- Ag5Pb2O6 (P-31m), Sb substituting for Pb, 1 in 4: LDA density of states within about 0.4 eV of the Fermi level 0.092 states/eV per atom
- Ge2Si5 (R-3m): PBEsol calculated widest gap near the Fermi level 0.439 eV, calculated gap between filled and empty levels 0.439 eV
- ordered In0.5Ga0.5N (Pmc21): PET-MAD-S 1.6 (machine-learned potential) volume 13.3 Å³ per atom
- ilmenite lithium metaniobate: SevenNet-0 (machine-learned potential) volume 11.7 Å³ per atom [experiment: volume 11.26 Å³/atom (diffraction)]
- Ag (R-3m), (11-20) surface, 8.6 Å film: PBEsol mean distance to the nearest neighbour 2.775 Å, distance between the film's outermost nuclei 6.970 Å, shortest distance between two atoms 2.763 Å
- lithium aluminum disulfide (R3m), Sn_Al, 1 in 7: PBE (remark: doubtful: it includes the strain energy of another functional's geometry) substitution energy 2.10 eV
- C54-titanium disilicide, V_Si^0, 36-atom cell, Si-rich: LDA (remark: doubtful: it includes the strain energy of another functional's geometry) defect formation energy 2.98 eV
- Cu4Al (R-3m), (0001) surface, 10.4 Å film: revPBE work function 4.18 eV
- WGeSi (I4mm), Sb_Ge, 1 in 9: vdW-DF-C09 (remark: doubtful: it includes the strain energy of another functional's geometry) substitution energy 1.67 eV
- chalcopyrite CGSe, (110) surface, 12.0 Å film: HSEsol calculated band gap 1.75 eV [experiment: bulk CuGaSe2 (chalcopyrite, I-42d): band gap 1.68 eV (300 K)]
- zinc-blende cadmium(II) telluride (F-43m): PBE volume 35.9 Å³ per atom [experiment: volume 34.01 Å³/atom (diffraction)]
- ordered Ge0.25Si0.75 (R3), Ga_Ge (site 2 of 3), 1 in 6: PBE (remark: doubtful: it includes the strain energy of another functional's geometry) substitution energy 0.44 eV
- NaAlGe (P4/nmm), (100) surface, 10.5 Å film: PBE mean distance to the nearest neighbour 2.773 Å, distance between the film's outermost nuclei 8.652 Å, shortest distance between two atoms 2.521 Å
- ordered Ta0.75Nb0.25C (Cmmm), V_Ta^0 (site 1 of 2), 32-atom cell: r²SCAN density of states within about 0.4 eV of the Fermi level 0.291 states/eV per atom
- WSiC2 (R3m): PBEsol lattice constant a 3.087 Å, lattice constant c 16.74 Å, density 8.508 g/cm³, mean distance to the nearest neighbour 1.926 Å, shortest distance between two atoms 1.866 Å
- ScGa2Al3N6 (Cm): PBEsol hole mass (harmonic mean over directions) 2.917 m_e, shear modulus (Hill average) 85.82 GPa, Young's modulus (Hill average) 222.8 GPa, highest zone-centre vibration of the computed cell 691.0 cm⁻¹, energy of mixing from GaAlN2 and ScAlN2 in the R3m structure 13.38 meV/atom, Poisson's ratio (Hill average) 0.298
- InGaSeTe (R3m), sheet, 2 layers: HSE06@PBE calculated smallest direct gap 0.868 eV
- magnesium germanium nitride (P3m1), Sb_Ge, under +2% of biaxial strain in the (0001) plane (on the ordered crystal's own axes), 1 in 9: PBEsol lattice constant a 3.273 Å, lattice constant c 5.351 Å, mean distance from the doped site to its nearest neighbour 1.938 Å, change in volume per atom 0.655 %
- ScInZr2N4 (R3m): r²SCAN lattice constant a 3.252 Å, lattice constant c 31.73 Å
- copper(II) metasilicate (Cm): PBEsol mean distance from Cu to its 4 nearest neighbours 1.973 Å
- θ-tantalum(III) nitride, V_N^0, 36-atom cell: r²SCAN mean outward shift of the defect site's first shell of neighbours 0.010 Å, largest shift of a host atom 0.014 Å
- SnSi5 (Fmm2), neutral Sn vacancy (site 1 of 2), 36-atom cell: PBEsol mean outward shift of the defect site's first shell of neighbours -0.389 Å, largest shift of a host atom 0.663 Å
- CuPt-ordered In0.5Ga0.5As: PBEsol lattice constant a 4.153 Å, lattice constant c 20.42 Å, density 5.462 g/cm³, mean distance to the nearest neighbour 2.498 Å, shortest distance between two atoms 2.445 Å
- Janus PtSSe (P3m1), sheet, 2 layers: LDA calculated smallest direct gap 0.829 eV
- SnSi2Ge3 (P3m1), B_Si (site 2 of 4), 1 in 12: LDA calculated gap between filled and empty levels 0.000 eV
- In2AlAsSb2 (P3m1), Mg_In (next to 3 As and 1 Sb), 25% Mg: PBE+D3 (remark: doubtful: the cell isn't fully relaxed) calculated gap between filled and empty levels 0.000 eV
- CoNi3Si4, (100) film, about 8 Å thick (on the ordered crystal's own axes), with Al for the outermost Si: PBE mean distance to the nearest neighbour 2.300 Å, height between the outermost atoms 6.967 Å, distance from a replaced site to the nearest atom of the rest of the film 2.418 Å
- Zr2CN (P4/nmm): LDA (remark: doubtful: it includes the strain energy of another functional's geometry) energy of formation -1.59 eV per atom
- Sn2S3Te (Ima2), neutral S vacancy (site 2 of 2), 24-atom cell, from the pure elements: PBEsol defect formation energy 1.33 eV
- titanium(II) oxide (Pm-3m), N_O, 1 in 12: SevenNet-l3i5 (machine-learned potential) substitution energy 2.82 eV
- Mg3MnTe4 (P-4m2): PBEsol largest spin moment on one atom 4.493 μB
- zinc-blende tantalum(IV) carbide, (110) surface, 6.8 Å film: PET-OMAD-S (machine-learned potential) surface energy 2.51 J/m² [experiment: TaC (phase not stated): mean surface energy 1.29 J/m² (1373 K)]